Task: estimate the PET-OMAD-S (machine-learned potential) result for the (11-20) face of rhombohedral ordered PbSe₀.₅Te₀.₅ in R-3m (film 4.4 angstroms in thickness).
Answer: surface energy 0.25 J/m²

Task: estimate the r²SCAN result for the (100) face of monoclinic ZnSiO₃ (zinc metasilicate) in C2/m (film 11.8 angstroms in thickness).
Answer: ionization energy 6.64 eV

Q: What does PBE give for the (11-20) surface of rhombohedral Sb in R-3m (8.8 Å film)?
A: The work function is 4.29 eV.
Experimentally, Sb (R-3m) has a work function of 4.56 eV (approximate, photoelectric threshold).

Q: What does PBE0 give for hexagonal WSSe in P-6m2?
A: The computed widest gap near the Fermi level is 2.113 eV and the computed gap between filled and empty levels is 2.113 eV.
In the lab, WSSe (P3m1) shows an optical gap of 1.84 eV (film, 1 layer, photoluminescence band centre).

Q: What does PBE+D3 give for 1T-stannic selenide?
A: The computed smallest direct gap is 0.757 eV.
When SnSe2 (P-3m1) is measured, the smallest direct gap is 1.62 eV (CdI2 type (C6), direct transition, optical absorption).

Q: What does optB88-vdW give for an isolated sheet of ε-indium(II) selenide in P-6m2 (2L)?
A: The electron affinity is 5.06 eV.
In the lab, InSe (layered, R3m) shows an electron affinity of 4.45 eV (few layers).

Q: What does r²SCAN give for triclinic Pd₃NiPt₄Fe₄ in P1?
A: The computed band gap is 0.00 eV.

Task: estimate the r²SCAN result for hexagonal CdAg₃ in P6₃/mmc (remark: doubtful: it includes the strain energy of another functional's geometry).
Answer: formation energy -0.03 eV per atom

Q: What does MACE-MPA-0+D3(BJ) (machine-learned potential) give for triclinic Al₂Ga₂InYN₆ in P1?
A: The bulk modulus is 157 GPa.

Q: What does r2SCAN+SOC give for an isolated sheet of rhombohedral ordered In₀.₅Ga₀.₅Se in R3m (4L) (remark: doubtful)?
A: The electron affinity is 4.20 eV.

Q: What does PBEsol give for the (100) surface of VNbS4 in Cmmm (4.1 Å film)?
A: The mean distance to the nearest neighbour is 2.326 Å, the distance between the film's outermost nuclei is 3.226 Å and the shortest distance between two atoms is 2.278 Å.

Task: estimate the PBEsol result for a neutral S vacancy in tetragonal ZrOS in P4/nmm (24-atom cell, from the pure elements) (remark: doubtful: it includes the strain energy of another functional's geometry).
Answer: formation energy 3.50 eV

Task: estimate the WC result for hcp aluminium in P6₃/mmc.
Answer: density of states within about 0.4 eV of the Fermi level 0.406 states/eV per atom

Task: estimate the PBE+D3(BJ) result for a sheet of WReSe4 in P-1 (1 layer).
Answer: mean distance to the nearest neighbour 2.520 Å, height between the outermost atoms 3.824 Å, lattice constant a 6.604 Å and lattice constant b 6.700 Å

Q: What does PBEsol give for the (110) surface of zinc-blende InP in F-43m (10.4 Å film)?
A: The computed band gap is 0.99 eV.
When bulk InP (cubic, F-43m) is measured, the band gap is 1.34 eV (293 K).

Task: estimate the PBE result for the point defect Ni_Fe× in tetragonal Ni₂FeO₄ in I4₁/amd (28 atoms/cell) (remark: doubtful: the cells may be in different spin or electronic states, so their differences needn't come from the stated change).
Answer: mean outward shift of the defect site's first shell of neighbours 0.076 Å and largest shift of a host atom 0.076 Å